Calculations on KLaZr2O6 (Imm2) with PBEsol yield an electron band mass of 1.00 m_0.
Calculations on Nb4Rh4Sn3Sb (#215) with MACE-MPA-0 (machine-learned potential) yield a volume of 19.9 Å³ per atom.
With HSE06, we obtain for LiYSe2 (#141) a theoretical direct gap Eg,dir of 2.394 eV.
With HSE06, we obtain for Ag2MgGeS2Te2 (#42) an E_f of -0.46 eV atom⁻¹.
With PBEsol+DMFT, we obtain for hcp Co (P63/mmc) (+2% uniaxial strain along [1-100]) a largest local d moment surviving at long times in the paramagnet of 0.651 μB, a largest equal-time local magnetic moment of any d shell of 1.589 μB and a quasiparticle mass renormalisation of 2.024.
Calculations on BaCrF6 (R-3m) with WC yield a net spin moment of 0.25 μ_B/atom.
With HSE06+D3(BJ), we obtain for ZrSn2S5Se (#156) a theoretical band gap Eg of 1.11 eV.
With LDA, we obtain for ScGa2AlN4 (Cmmm) (+2% biaxial strain in the (010) plane) a theoretical band gap Eg of 0.20 eV.
With PET-OMat-S (machine-learned potential), we obtain for HfSc3Pd2Au6 (#107) a volume of 18.3 Å³ per atom.
With MS-B86bl, we obtain for K2PdO2 (Cmc21) (remark: doubtful) an electron band mass of 2.21 m_0.
Calculations on NaAuS2 (#127) with r2SCAN+D3(BJ) (remark: doubtful: it includes the strain energy of another functional's geometry) yield an E_f of -0.61 eV atom⁻¹.
Calculations on CaZn7O8 (#156) (+0.75% biaxial strain in the (10-10) plane) with HSE06 yield a theoretical direct gap Eg,dir of 2.777 eV.
With r²SCAN, we obtain for NbPt2 (#71) (+2% uniaxial strain along [010]) a DOS near EF (about ±0.2 eV) of 0.517 states/eV per atom, a Fermi velocity averaged over the Fermi surface of 6.567 10⁵ m/s, an energy relative to the unstrained structure of 4.176 meV atom⁻¹ and a uniaxial tensile stress (negative in compression) of 4.296 GPa.
With SevenNet-l3i5 (machine-learned potential), we obtain for YCo2SiSb (#107) a volume of 16.7 Å³ per atom.
Calculations on TiMo5RuAg (#25) with PBEsol yield a volume of 15.3 Å³ per atom.
With SevenNet-l3i5 (machine-learned potential), we obtain for MgHfPtPd (#216) an E_f of -0.92 eV atom⁻¹.
Calculations on YZrAs (#129) with PET-MAD-S 1.6 (machine-learned potential) yield a bulk modulus K of 76 GPa.
Calculations on AuNiSn (#129) with SCAN (remark: doubtful: it includes the strain energy of another functional's geometry) yield an E_f of -0.14 eV atom⁻¹.
With SevenNet-0 (machine-learned potential), we obtain for Ru2PdSi2 (#127) an E_f of -0.59 eV atom⁻¹.
With PBEsol, we obtain for Na3Li2I5 (#44) an electron band mass of 0.29 m_0.
With PBEsol, we obtain for Zr2AuAg (#123) a minimum optical phonon frequency ω_min at the Γ point (imaginary modes negative) of 85.28 cm⁻¹, a phonon-induced electrical resistivity parallel to the basal plane at 300 K of 21.10 uOhm cm, a phonon contribution to the c-axis resistivity at 300 K of 26.32 uOhm cm, a dimensionless electron–phonon coupling λel-ph of 0.850 and an electron mean free path at 300 K of 3.238 nm.
Calculations on MnRuNiAl (#216) with HSE06 yield a theoretical band gap Eg of 0.00 eV.
With PBEsol, we obtain for Li3As (P63/mmc) a direction-averaged lattice contribution to the thermal conductivity at 300 K of 3.066 W m⁻¹ K⁻¹, a κ_lat ⊥ c at 300 K of 3.088 W m⁻¹ K⁻¹, a c-axis lattice thermal conductivity at 300 K of 3.022 W m⁻¹ K⁻¹ and a direction-averaged lattice contribution to the thermal conductivity at 300 K with every element isotopically pure of 3.079 W m⁻¹ K⁻¹.
With r²SCAN, we obtain for VWCu2 (Cmmm) (on the lattice of VWIr2) an electron-phonon resistivity at 300 K of 38.6 uOhm cm.
With r²SCAN, we obtain for KNaZn3O4 (Cm) a volume of 13.4 Å³ per atom.
Calculations on Cs3RbCu2P2 (#6) (-3.6% biaxial strain in the (100) plane) with DD-RSH-CAM yield a theoretical band gap Eg of 2.09 eV.
Calculations on TaNbAsSb (#25) with vdW-DF3-opt1 yield a volume of 19.2 Å³ per atom.
Experimentally, ScLaO3 (Pnma) has a static permittivity of 30 (298 K). With PBEsol, we obtain for ScLaO3 (C2/c) a total (electronic + ionic) dielectric constant of 31.6.
Calculations on 1T-tin diselenide (#164) (+3.38% shear strain between [11-20] and [0001]) with rVV10 (remark: doubtful: it relaxed to a cell whose proportions differ from the given one's by over 8%) yield an energy relative to the unstrained structure of 0.851 meV atom⁻¹ and a shear stress of 0.300 GPa.
With PBEsol, we obtain for ZrNi4Cu (#216) (remark: without LO-TO splitting) a highest-frequency Γ mode without LO–TO splitting of 409 cm⁻¹.
Calculations on CaPdGa2Ge (#107) with r2SCAN-L yield a theoretical band gap Eg of 0.00 eV.
In experiments on SrAuSn (Pnma), the volume is 25.91 Å³/atom (diffraction). Calculations on SrAuSn (#194) with MACE-MPA-0 (machine-learned potential) yield a volume of 28.4 Å³ per atom.